{"formula": "(112̄0) MgZnO₂ surface", "sg": "P3m1, No. 156", "case": "6.5 Å film", "xc": "PBEsol", "E_vac − E_VBM [eV]": 5.77}
{"formula": "TiIrSi2", "sg": "Pmc21", "case": "neutral Si vacancy (next to 4 Ir, 2 Si and 3 Ti), 32-atom cell", "xc": "r²SCAN", "average outward displacement of the defect's nearest neighbors [Å]": -0.066, "largest host-atom relaxation distance [Å]": 0.406}
{"formula": "Cd2GeSiO6", "sg": "R3", "xc": "SevenNet-0 (machine-learned potential)", "compression modulus [GPa]": 152}
{"formula": "(101̄0) wurtzite indium monoantimonide surface", "sg": "P6₃mc, No. 186", "case": "16.1 Å film", "xc": "PBE", "CBM depth below vacuum [eV]": 4.24, "experimental value": "InSb (zincblende, F-43m): electron affinity 4.59 eV (298 K)"}
{"formula": "(112̄0) AlCu surface", "sg": "P6̄m2, No. 187", "case": "11.0 Å film", "xc": "r²SCAN", "near-Fermi-level density of states (DOS, window half-width ≈ 0.2 eV) [states/eV per atom]": 0.257}
{"formula": "GeSb2Se4", "case": "neutral Se vacancy (site 4 of 4) in a sheet, 28-atom cell, from the pure elements", "xc": "LDA", "remark": "doubtful: it includes the strain energy of another functional's geometry", "E_f [eV]": 1.31}
{"formula": "TiSiO4", "sg": "I41md", "xc": "PBE", "unit-cell parameter a [Å]": 6.246, "c-axis lattice parameter [Å]": 5.752}
{"formula": "(112̄0) CuPt-ordered InGaAs₂ surface", "sg": "R3m, No. 160", "case": "6.2 Å film", "xc": "PBE", "E_vac − E_VBM [eV]": 4.82}
{"formula": "ZrTi3N4", "sg": "C2/m", "case": "Pb substituting for Ti (site 1 of 2), 8.33% Pb", "xc": "rev-vdW-DF2", "near-Fermi-level density of states (DOS, window half-width ≈ 0.4 eV) [states/eV per atom]": 0.378}
{"formula": "(111) MgZr₃ surface", "sg": "Pm3̄m, No. 221", "case": "10.2 Å film", "xc": "PW91", "near-Fermi-level density of states (DOS, window half-width ≈ 0.2 eV) [states/eV per atom]": 1.258}
{"formula": "cobalt disilicide", "sg": "I4/mmm, No. 139", "case": "Ge incorporated on the Si sublattice (Ge_Si), under +1% of biaxial strain in the (001) plane, 1 in 16", "xc": "PBEsol", "unit-cell parameter a [Å]": 3.804, "c-axis lattice parameter [Å]": 5.270, "doped-site bond distance d_avg, averaged over the 4 nearest neighbours [Å]": 2.341, "per-atom volume change ΔV/V_0 [%]": 0.610}
{"formula": "Li3NbTe2S2", "sg": "Cmm2", "xc": "TPSS", "ΔE_f [eV/atom]": -0.92}
{"formula": "CrNbSe4", "sg": "Pmn21", "case": "sheet, 1 layer", "xc": "PBE", "remark": "doubtful: it includes the strain energy of another functional's geometry", "ΔE_f [eV/atom]": -0.68}
{"formula": "In₂AlAs₃", "sg": "I4̄m2, No. 119", "xc": "HSE06@PBE", "theoretical min. direct gap [eV]": 0.769}
{"formula": "Sn₃Te₂", "sg": "P2₁/m, No. 11", "xc": "PBE", "near-Fermi-level density of states (DOS, window half-width ≈ 0.2 eV) [states/eV per atom]": 0.351}
{"formula": "SnSi2", "sg": "I-4m2", "case": "(100) surface, 4.1 Å film, hydrogen-capped", "xc": "LDA", "E_vac − E_VBM [eV]": 4.93}
{"formula": "IGZO", "sg": "R3m, No. 160", "case": "neutral In-on-Ga antisite defect (In_Ga), 28-atom cell", "xc": "PBEsol", "average outward displacement of the defect's nearest neighbors [Å]": 0.127, "largest host-atom relaxation distance [Å]": 0.160}
{"formula": "(010) dicopper tin trisulfide surface", "sg": "Cc, No. 9", "case": "5.7 Å film", "xc": "r²SCAN", "E_vac − E_VBM [eV]": 5.03, "experimental value": "Cu2SnS3 (Cc): ionisation energy 5.18 eV (powder, photoemission yield spectroscopy)"}
{"formula": "hexagonal perovskite rubidium nickel trichloride", "xc": "PBEsol", "remark": "not the ground state", "average volume per atom [Å^3/atom]": 23.8, "experimental value": "volume 24.74 Å³/atom (diffraction)"}
{"formula": "(112̄0) KNbS₂ surface", "sg": "P6₃/mmc, No. 194", "case": "3.4 Å film", "xc": "PBEsol", "workfunction [eV]": 3.35}
{"formula": "In2CS", "sg": "P3m1", "case": "neutral S vacancy, 36-atom cell, from the pure elements", "xc": "MACE-MPA-0 (machine-learned potential)", "E_f [eV]": 1.58}
{"formula": "PtNiGeSi", "sg": "P2₁/m, No. 11", "xc": "LDA", "near-Fermi-level density of states (DOS, window half-width ≈ 0.2 eV) [states/eV per atom]": 0.351}
{"formula": "α-molybdenum diboride", "sg": "P6/mmm, No. 191", "xc": "LDA", "near-Fermi-level density of states (DOS, window half-width ≈ 0.2 eV) [states/eV per atom]": 0.494, "Fermi velocity averaged over the Fermi surface [10⁵ m/s]": 6.452}
{"formula": "BiSbSeTe₂", "sg": "P2/m, No. 10", "case": "ultrathin sheet, 1 layer", "xc": "rev-vdW-DF2", "theoretical energy gap [eV]": 0.75}
{"formula": "(100) LaFe₂Ge₂ surface", "sg": "I4/mmm, No. 139", "case": "8.2 Å film", "xc": "PBEsol", "remark": "doubtful", "theoretical energy gap [eV]": 0.00, "experimental value": "bulk LaFe2Ge2 (I4/mmm): band gap 0 eV (a metal, no gap)"}
{"formula": "(110) Ti₃Co₂NiSi₃ surface", "sg": "Amm2, No. 38", "case": "3.5 Å film", "xc": "PBE", "near-Fermi-level density of states (DOS, window half-width ≈ 0.2 eV) [states/eV per atom]": 0.828}
{"formula": "HfMoO5", "sg": "Cm", "case": "(010) surface, 7.7 Å film", "xc": "r²SCAN", "avg. NN distance r_NN [Å]": 1.853, "slab thickness between the outermost nuclei [Å]": 7.988, "shortest interatomic distance [Å]": 1.681}
{"formula": "(101̄0) HfNb₂CN₂ surface", "sg": "P3̄m1, No. 164", "case": "5.5 Å film", "xc": "vdW-DF-C09", "near-Fermi-level density of states (DOS, window half-width ≈ 0.2 eV) [states/eV per atom]": 0.481}
{"formula": "(110) InGaN₂ surface", "sg": "I4̄2d, No. 122", "case": "3.4 Å film", "xc": "RPBE", "E_vac − E_VBM [eV]": 5.26}
{"formula": "Ni₂CuAl₃", "sg": "Cmmm, No. 65", "xc": "MACE-MPA-0 (machine-learned potential)", "wavenumber of the lowest-lying optical phonon at the Brillouin zone centre (negative if imaginary) [cm⁻¹]": 58.89}
{"formula": "TaNbC₂", "sg": "P6̄m2, No. 187", "xc": "SevenNet-l3i5 (machine-learned potential)", "average volume per atom [Å^3/atom]": 11.7}
{"formula": "ScNbSe₂Te₂", "sg": "Pmn2₁, No. 31", "xc": "optB88-vdW", "average volume per atom [Å^3/atom]": 28.0}